Simulation summary

Within GFN1-xTB (tight binding), Mo2W2Se7S (space group Cm) (remark: doubtful: it relaxed to a cell whose proportions differ from the given one's by over 8%) is found to have a lowest optical phonon at the zone centre (negative if imaginary) of 21.11 cm⁻¹. AgCuHgSiTe4 (space group I-4, tetragonal) was studied in DFT (r2SCAN), where its volume equals 29.7 Å³ per atom. Within DFT (r2SCAN), HfTiSi4C6 (space group Cm) is found to have a hole mass (harmonic mean over directions) of 1.045 m_e. Within DFT (PBEsol), SrMgIn4Pd2 (space group Immm, orthorhombic) is found to have a bulk modulus of 64 GPa. Within DFT (PBEsol), B4PAs2Sb (space group R3m, rhombohedral) is found to have a formation energy of 0.05 eV per atom. Pb5Se4Te (space group C2/m, monoclinic) was studied in DFT-LDA, where its bulk modulus equals 56 GPa. Within PBE0, Cu2InGaTe4 (space group I-4) (+1.5% biaxial strain in the (110) plane) is found to have a theoretical band gap of 1.54 eV. As measured, Cu2InGaTe4 (alloy, I-42d) has a band gap of 1.27 eV (film, optical absorption). Within DFT (PBEsol), NaLiRaSnSe4 (space group I-4) is found to have a theoretical smallest direct gap of 1.920 eV. Within DD-RSH-CAM, Be2PN3 (space group Cmc21, orthorhombic) is found to have a theoretical band gap of 7.38 eV. Within DFT (PBEsol), Li6PO5I (space group F-43m, cubic) is found to have an electron effective mass of 0.51 electron masses. NiGe (space group P4/nmm, tetragonal) was studied in DFT (PBEsol) (remark: without LO-TO splitting), where its highest zone-center phonon equals 284 cm⁻¹. Al4O4I3Br (space group Cm, monoclinic) was studied in HSE06+D3(BJ), where its electron effective mass equals 0.54 electron masses. CsOsF6 (space group R-3) was studied in GAM, where its volume equals 18.9 Å³ per atom. Cs2SnCl4I2 (space group I4/mmm, tetragonal) was studied in DFT (PBEsol), where its hole mass (harmonic mean over directions) equals 1.049 m_e, its shear modulus (Hill average) equals 5.31 GPa, its Young's modulus (Hill average) equals 13.75 GPa, its elastic constant C11 equals 20.53 GPa, its elastic constant C12 equals 7.29 GPa and its elastic constant C13 equals 9.02 GPa. Within HISS+SOC, ZnCdHg3STe4 (space group Cm, monoclinic) is found to have a volume of 31.1 Å³ per atom. VIr3 (space group Pm-3m) (at 6 GPa) was studied in DFT (PBEsol) (remark: without LO-TO splitting), where its highest zone-center phonon equals 193 cm⁻¹.